First-principles data

vdW-DF-cx run on nine-layer rhombohedral RuBaO3 finished: lattice parameter a = 5.701 Å, c = 21.555 Å; vs lab value: a = 5.737, c = 21.593 Å (9-layer polytype, single crystal, 90 K, single-crystal X-ray diffraction)
r2SCAN run on Laves phase Bi2Cs finished: lattice parameter a = 9.785 Å; vs lab value: a = 9.76 Å (C15 Cu2Mg type)
rev-vdW-DF2 run on BiBa6B3S12 [P2_1/c] finished: lattice parameter a = 12.871 Å, b = 21.080 Å, c = 8.336 Å, ∠(a, c) = 101.48 deg
r²SCAN+rVV10 run on C15 HfCo2 [Fd-3m] finished: lattice parameter a = 6.866 Å; vs lab value: a = 6.896 Å (C15, 298 K)
AM05 run on HoIr2 [Fd-3m] finished: lattice parameter a = 7.454 Å; vs lab value: a = 7.503 Å (diffraction)
SCAN run on W10O29 (tungsten oxide) [P2/m] finished: lattice parameter a = 12.148 Å, b = 3.756 Å, c = 23.621 Å, ∠(a, c) = 94.95 deg; vs lab value: a = 12.08, b = 3.782, c = 23.62 Å (polycrystal, powder X-ray diffraction, on the paper's own axes)
PBEsol run on α-Cr finished: lattice parameter a = 2.814 Å; vs lab value: a = 2.87 Å (bcc, 298 K)
HSE06 run on fluorite-type LaH2 [Fm-3m] finished: lattice parameter a = 5.647 Å; vs lab value: a = 5.666 Å (fluorite, 298 K)
r²SCAN+D3 run on SrFe2As2 (strontium iron arsenide) [I4/mmm] finished: lattice parameter a = 3.948 Å, c = 12.531 Å; vs lab value: a = 3.926, c = 12.375 Å (tetragonal ThCr2Si2 type, powder X-ray diffraction)
rVV10 run on YbCl2 (ytterbium chloride) [Pbca] finished: lattice parameter a = 6.659 Å, b = 12.982 Å, c = 6.925 Å; vs lab value: a = 6.7, b = 13.18, c = 6.96 Å (diffraction, on the paper's own axes)
PBEsol run on 2-MnP4 finished: lattice parameter a = 5.060 Å, b = 5.769 Å, c = 5.809 Å, unit cell angle ∠(b, c) = 107.40 deg, ∠(a, c) = 115.88 deg, unit-cell parameter γ = 93.88 deg; vs lab value: a = 5.861, b = 5.104, c = 5.836 Å (diffraction, on the paper's own axes)
r2SCAN run on scacchite (MnCl2) finished: lattice parameter a = 3.686 Å, c = 18.174 Å; vs lab value: a = 3.711 Å (hexagonal)
rVV10 run on geikielite (TiMgO3) [R-3] finished: lattice parameter a = 5.106 Å, c = 14.026 Å; vs lab value: a = 5.054, c = 13.905 Å (geikielite, powder, 298 K, after cooling from 890 C, X-ray diffraction)
optB88-vdW run on cubic La2O3 [Ia-3] finished: lattice parameter a = 11.381 Å; vs lab value: a = 11.286 Å (cubic, powder, 298 K, minority phase in V-Fe-Ti-Cr-La alloy, 2 at% La, XRD Rietveld refinement)
PBE+D3 run on Na2ZnGe2S6 [Cc] finished: lattice parameter a = 7.173 Å, b = 12.308 Å, c = 11.383 Å, ∠(a, c) = 99.69 deg
r²SCAN+D3 run on L12 Pd3La finished: lattice parameter a = 4.172 Å; vs lab value: a = 4.233 Å (ordered Cu3Au type)
r²SCAN-L run on NbI5 (niobium iodide) [P-1] finished: lattice parameter a = 7.248 Å, b = 7.845 Å, c = 10.594 Å, unit cell angle ∠(b, c) = 109.28 deg, ∠(a, c) = 91.07 deg, unit-cell parameter γ = 116.09 deg; vs lab value: a = 7.591, b = 10.322, c = 6.977 Å (X-ray diffraction, on the paper's own axes)
vdW-DF-cx run on cotunnite-type BaH2 finished: lattice parameter a = 6.680 Å, b = 4.117 Å, c = 7.766 Å; vs lab value: a = 6.792, b = 4.168, c = 7.858 Å (diffraction, on the paper's own axes)
PBE run on LuN [Fm-3m] finished: lattice parameter a = 4.762 Å; vs lab value: a = 4.756 Å (rock salt)
MS2 run on Cu2CoSnS4 (copper cobalt tin sulfide) [I-42m] finished: lattice parameter a = 5.406 Å, c = 10.734 Å; vs lab value: a = 5.402, c = 10.805 Å (stannite, 300 K)
r²SCAN0 run on tetragonal MgF2 finished: lattice parameter a = 4.590 Å, c = 3.026 Å; vs lab value: a = 4.628 Å (X-ray diffraction)
revPBE run on C15 Rh2Gd finished: lattice parameter a = 7.616 Å; vs lab value: a = 7.514 Å (MgCu2 type, Gd-rich sample)
r²SCAN+D4 run on Cd12Ge17B8O58 [P-4] finished: lattice parameter a = 14.926 Å, c = 4.693 Å; vs lab value: a = 14.928, c = 4.697 Å (293 K, diffraction)
PBE0 run on D03 GaFe3 finished: lattice parameter a = 5.911 Å; vs lab value: a = 5.812 Å
BLYP run on In2BP3O12 [P63/m] finished: lattice parameter a = 8.409 Å, c = 7.970 Å; vs lab value: a = 8.17, c = 7.737 Å (293 K, diffraction)
r²SCAN+D4 run on Tl6SI4 [P4/mnc] finished: lattice parameter a = 9.365 Å, c = 9.810 Å; vs lab value: a = 9.176, c = 9.588 Å (293 K, diffraction)
PBE0 run on intermetallic CeNi2Al3 [P6/mmm] finished: lattice parameter a = 5.343 Å, c = 4.010 Å; vs lab value: a = 5.28, c = 4.04 Å (CaCu5 type superstructure)
revPBE+D3 run on orthorhombic perovskite ScSmO3 finished: lattice parameter a = 5.774 Å, b = 7.966 Å, c = 5.511 Å; vs lab value: a = 5.762, b = 7.967, c = 5.534 Å (diffraction, on the paper's own axes)
PBEsol run on xenotime TbPO4 finished: lattice parameter a = 6.917 Å, c = 6.023 Å; vs lab value: a = 6.941, c = 6.07 Å (zircon)
PBE+D3 run on YbKSiS4 [P2_1] finished: lattice parameter a = 6.361 Å, b = 6.428 Å, c = 8.526 Å, ∠(a, c) = 108.45 deg; vs lab value: a = 6.316, b = 6.557, c = 8.571 Å (single crystal, 298 K, single-crystal X-ray diffraction, on the paper's own axes)
PBE0 run on wulfenite (PbMoO4) [I41/a] finished: lattice parameter a = 5.466 Å, c = 12.157 Å; vs lab value: a = 5.41, c = 12.08 Å
AM05 run on calciotantite (Ta4CaO11) finished: lattice parameter a = 6.208 Å, c = 12.301 Å; vs lab value: a = 6.217, c = 12.271 Å (diffraction)